Within DFT (PBEsol), the (101) surface plane of copper thallium selenide (Cu2TlSe2) in I4/mmm, tetragonal (3.7 Å slab) is found to have an E_vac − EF of 5.20 eV.

The (100) surface of Co2HfSi2 in I4/mmm (5.5 Å film) was studied in SevenNet-l3i5 (machine-learned potential), where its surface energy equals 2.19 J/m².

YSc2In3AlGaN8 in Cm, monoclinic was studied in DFT-LDA (remark: doubtful: the cell and its end members may not have kept one structure), where its formation energy referenced to the Cm phases of Y3In3AlGaN8 and Sc3In3AlGaN8 equals 19.74 meV atom⁻¹.

perovskite LaLuO3 (100) (6.0 Å slab) was studied in DFT (PBE), where its EA equals 2.21 eV.

Sc6Ga2BAl3N12 in P31m was studied in TPSS (remark: doubtful: it includes the strain energy of another functional's geometry), where its formation energy referenced to the P3m1 phases of Sc2GaAlN4 and Sc2BAlN4 equals -18.64 meV atom⁻¹.

Within DFT-LDA, W3MoS6Se2 in Cm (remark: doubtful) is found to have a me* of 0.53 m0.

The (10-10) surface of CoCu in P63/mmc (4.3 Å film) was studied in DFT (PBEsol), where its density of states within about 0.2 eV of the Fermi energy equals 0.895 states/eV per atom, its spin polarisation of the electronic states near the Fermi level equals -60.94 % and its largest single-site spin moment (m_max) equals 1.721 μB.

iron ruthenium zinc germanide (Fe3RuZn2Ge2) in I4mm, tetragonal was studied in PET-OMat-S (machine-learned potential), where its formation energy from the elements equals 0.04 eV per atom.

Within RPBE, the (110) surface plane of aluminum antimonide (AlSb) (13.2 Å slab) is found to have a surface energy of 0.47 J/m².

LaRh2B2C (100) in I4/mmm, tetragonal (3.9 Å slab) was studied in PET-MAD-S 1.6 (machine-learned potential), where its surface energy equals 1.92 J/m².

The (100) surface plane of barium zirconium germanide (BaZrGe2) in Pmn2_1, orthorhombic (7.8 Å slab) was studied in DFT-LDA, where its density of states within about 0.2 eV of the Fermi energy equals 0.505 states/eV per atom.

Al3BiAsSb in P3m1, trigonal was studied in PET-OMat-S (machine-learned potential), where its cell volume per atom equals 28.9 Å^3/atom.

Within DFT (PBE), the (11-20) surface plane of barium strontium mercury arsenide (BaSrHgAs2) in P3m1, trigonal (6.9 Å slab) is found to have an ionization energy of 3.89 eV.

Within DFT (PBE), hafnium tin oxide (HfSnO4) in P2_1/c, monoclinic (remark: doubtful: it includes the strain energy of another functional's geometry) is found to have a formation energy from the elements of -2.47 eV per atom.

Within DFT (PBEsol), the (001) surface of β-FeB in Pnma (4.0 Å film) is found to have an E_vac − EF of 4.87 eV. In the lab, FeB (Pnma) shows a work function of 3.6 eV.

Within DFT (PBEsol), rutile IrO2 (remark: doubtful: it includes the strain energy of another functional's geometry) is found to have a formation energy from the elements of -0.90 eV per atom. Experiment gives it a formation enthalpy of -241.5 kJ/mol (298 K).

WGeSi (110) in I4mm, tetragonal (9.3 Å slab) was studied in PET-OMat-S (machine-learned potential), where its surface energy equals 1.71 J/m².

Within PET-OMat-S (machine-learned potential), Sc3BTl in Pm-3m, cubic is found to have a cell volume per atom of 20.7 Å^3/atom. In the lab, it shows a volume of 18.47 Å³/atom (diffraction).

B20 MnSi (001) (8.9 Å slab) was studied in DFT (PBEsol), where its average nearest-neighbor distance equals 2.310 angstrom, its extent of the slab's atomic coordinates along the surface normal equals 7.542 angstrom and its closest atom–atom distance equals 2.273 angstrom.

Within DFT-LDA, a 2D sheet of CrOBr in Pmmn, orthorhombic (1-layer) is found to have a magnetic moment of 1.00 Bohr magnetons per atom.

Within DFT (PBE), the (10-10) surface plane of sodium niobium sulfide (NaNbS2) in P6_3/mmc, hexagonal (11.8 Å slab) is found to have a surface energy of 1.19 J/m².

Within DFT (PBEsol), intermetallic Ag2CuAl (11-20) in P3m1, trigonal (8.5 Å slab) is found to have a theoretical energy band gap of 0.00 eV.

Within PET-OMAD-S (machine-learned potential), a tin substitutional on gallium (next to 1 As and 3 Sb) in Ga3AsSb2 in P3m1, trigonal (1 of 12 replaced) is found to have a substitution energy of 0.56 eV.

Hf5GeN8 in R-3m, rhombohedral was studied in r2SCAN meta-GGA, where its crystallographic density Dx equals 10.10 g cm⁻³, its average nearest-neighbor distance equals 2.081 angstrom, its a-axis lattice constant equals 6.370 angstrom, its lattice constant c equals 15.12 angstrom, its mean separation ⟨d⟩ between germanium and its 4 closest neighbors equals 2.098 angstrom and its mean separation ⟨d⟩ between hafnium and its 4 closest neighbors equals 2.129 angstrom.